DFT results

Q: What does DFT (r2SCAN) give for 15R-zinc sulfide?
A: The average volume per atom is 20 Å^3/atom.
In experiments on it, the volume is 19.85 Å³/atom (15-layer polytype, diffraction).

Task: estimate the SOGGA11 result for Sb2S3 in P21/m.
Answer: strong-absorption onset (α = 10 μm⁻¹) 1.389 eV, reflectance at 589 nm 50.30 %, refractive index at 589 nm 4.655, 589 nm extinction coefficient 2.343, refractive index at 193 nm 1.415 and 193 nm extinction coefficient 1.909
Experiment gives Sb2S3 (amorphous) a refractive index of 3.148 (at 633 nm, ellipsometry).

Task: estimate the r²SCAN+rVV10 result for CuNCO in Cm.
Answer: average volume per atom 12 Å^3/atom

Task: estimate the DFT (PBEsol) result for rhombohedral BaTl2Se2O8 in R-3m.
Answer: average volume per atom 17 Å^3/atom

Task: estimate the DFT (r2SCAN) result for Na2Li2SeTe in P4mm.
Answer: average volume per atom 22 Å^3/atom

Task: estimate the hybrid DFT (HSE06) result for Ni2GaS4 in Fd-3m.
Answer: near-Fermi-level density of states (DOS, window half-width ≈ 0.4 eV) 0.591 states/eV per atom

Task: estimate the r²SCAN+rVV10 result for monoclinic CdClI in C2/m.
Answer: orientationally averaged effective hole mass (harmonic average) 0.857 mₑ

Q: What does AM05 give for monoclinic CdGeZn2O4 in P2/m?
A: The calculated band-gap energy is 0.6 eV.

Task: estimate the DFT (r2SCAN) result for tetragonal Pb4SbAsBr2 in I-4m2.
Answer: a 6.334 Å, cell length c 13.12 Å, density ρ 7.478 g cm⁻³, average nearest-neighbor distance ⟨d_NN⟩ 2.993 Å, smallest first-neighbour distance of arsenic 2.828 Å and longest As bond length in the first coordination shell 3.177 Å

Task: estimate the DFT (PBEsol) result for CsUCuSe3 in Cmcm (+1% biaxial strain in the (100) plane).
Answer: longest U bond length in the first coordination shell 2.811 Å and ε_⊥ (normal to the (100) plane) -0.344 %

Q: What does v2-sregTM give for monoclinic Zr3HfSe2Te6 in P2/m ((010) in-plane biaxial strain of +2.4%, no out-of-plane cell relaxation)?
A: The near-Fermi-level density of states (DOS, window half-width ≈ 0.4 eV) is 0.244 states/eV per atom.

Q: What does MS1 give for Ti2BiSb3 in Fmm2?
A: The near-Fermi-level density of states (DOS, window half-width ≈ 0.2 eV) is 0.365 states/eV per atom.

Q: What does DFT (r2SCAN) give for Co4Pt5Cu in P4/mmm (+3% biaxial strain in the (001) plane, other dimensions held)?
A: The total magnetic moment per atom is 1.0 μB per atom.

Q: What does DFT (r2SCAN) give for tetragonal Ti2Nb3Ru5 in P4/mmm?
A: The bulk modulus is 241 GPa.

Q: What does MVS give for tetragonal EuHCl (europium hydride chloride) in P4/nmm (uniaxial [110] strain of +0.5%)?
A: The largest atomic spin magnetic moment is 6.626 μ_B.

Task: estimate the DFT (r2SCAN) result for rutile tin dioxide ([110], [001] shear strain component = +0.75%).
Answer: E(ε) − E(0) 0.212 meV per atom and shearing stress (τ) 0.750 GPa

Q: What does vdW-DF2 give for zinc-blende Si0.5Ge0.5?
A: The G_H is 52.81 GPa, the C44 is 63.66 GPa, the v_t (polycrystal) is 3.892 km/s and the Debye temperature Θ_D from the average sound velocity is 442.0 K.

Task: estimate the SevenNet-l3i5 (machine-learned potential) result for rhombohedral LiRuO3 in R-3c.
Answer: average volume per atom 10 Å^3/atom

Q: What does r²SCAN+rVV10 give for monoclinic B2PN in Pm?
A: The ΔH_f is -0.3 eV/atom.

Task: estimate the WC result for D022 VAl3 in I4/mmm (+3.6% shear strain between [100] and [001]).
Answer: near-Fermi-level density of states (DOS, window half-width ≈ 0.2 eV) 0.250 states/eV per atom and ⟨v_F⟩ 1.990 10⁵ m/s

Q: What does hybrid DFT (HSE06) give for orthorhombic Sr2Pb2SiGe in Imma (at the lattice parameters of Sr2Ca2SiGe)?
A: The calculated band-gap energy is 0.0 eV.

Q: What does N12-SX give for orthorhombic Sc3S4 in Cmmm?
A: The calculated band-gap energy is 0.0 eV.

Task: estimate the DFT (PBEsol) result for tetragonal Hf8Ru3Ni in P4/mmm.
Answer: bulk modulus 157 GPa

Task: estimate the DFT (PBEsol) result for tetragonal CoRu2Ag in P4/mmm.
Answer: density ρ 11.50 g cm⁻³, average nearest-neighbor distance ⟨d_NN⟩ 2.546 Å, a 2.618 Å, cell length c 7.772 Å and mean distance between the silver site and the 12 closest atoms 2.777 Å